First-principles data

Q: What does r2SCAN give for MoAs2S [P-1]?
A: The atomic volume is 20.5 Å³ per atom.

Q: What does r2SCAN give for BaZn(PO4)F [P21/c]?
A: The atomic volume is 14.9 Å³ per atom.

Q: What does HSE06+D3 give for Zn3Ga8O3N8HF [Pmn21]?
A: The atomic volume is 11.1 Å³ per atom.

Q: What does r2SCAN give for ThMo6Se8 [R-3]?
A: The atomic volume is 20.8 Å³ per atom.

Q: What does r2SCAN give for Ti3N [R-3c]?
A: The atomic volume is 13.8 Å³ per atom.

Experiment gives EuBO3 (P-1) a volume of 11.64 Å³/atom (diffraction).
Task: estimate the r2SCAN result for EuBO3 [R-3c].
Answer: atomic volume 12.7 Å³ per atom

Q: What does r2SCAN give for SbB7O12 [P1]?
A: The atomic volume is 11.8 Å³ per atom.

Task: estimate the r2SCAN result for TcSi15N32 [R-3].
Answer: atomic volume 7.5 Å³ per atom